Computed values

Compound, Space group, Method, Atomic volume [A^3/atom], measured
MnP-type FeS, -, r²SCAN+rVV10, 14, FeS (P-62c): volume 15.10 Å³/atom (diffraction)
NiFe2SnS6, P-3m1, r²SCAN, 21, -
Mg3BN3, R-3c, r²SCAN, 10, Mg3BN3 (P63/mmc): volume 12.46 Å³/atom (diffraction)
CuBaS2, Cmce, r²SCAN, 22, -
W3PbO9, P6/mmm, r²SCAN, 14, -
MoPbCa2O6, Cmcm, r²SCAN, 18, -
V2TiC3, I4/mmm, r²SCAN, 9, -
Cu3Te2O6Br2, C2/m, r²SCAN+rVV10, 17, volume 17.61 Å³/atom (diffraction)
AuPdRbCl4, P21/c, r²SCAN+rVV10, 27, -
RhBO3, R-3c, r²SCAN+U, 9, -
FeIn2Se4, R3m, r²SCAN+rVV10, 26, -
TlCu3Se2, P-3m1, r²SCAN, 25, -
SnBe2Ir5Gd2, P4/mbm, r²SCAN, 16, -
TiCrSiO5, C2, r²SCAN+U, 11, -
TaNaSe3, Cmc21, r²SCAN, 28, -
Ba2MnTaO6, I4/mmm, r²SCAN+U, 13, -
MoSBr, F-43m, r²SCAN, 21, -
chalcopyrite AlAgS2, -, r²SCANh, 21, volume 20.80 Å³/atom (diffraction)
Ca2Y2P3, R-3m, r²SCAN+rVV10, 27, -
FeMn8Ge, P4/n, r²SCAN, 14, -
UOCl3, P42/mnm, r²SCAN+rVV10, 26, -
IrLaGe, P4/nmm, GGA-PBE, 22, -
TlAsS2, P21, r²SCAN+rVV10, 26, TlAsS2 (P21/c): volume 25.86 Å³/atom (diffraction)
PtYGe, P-6m2, r²SCAN, 20, -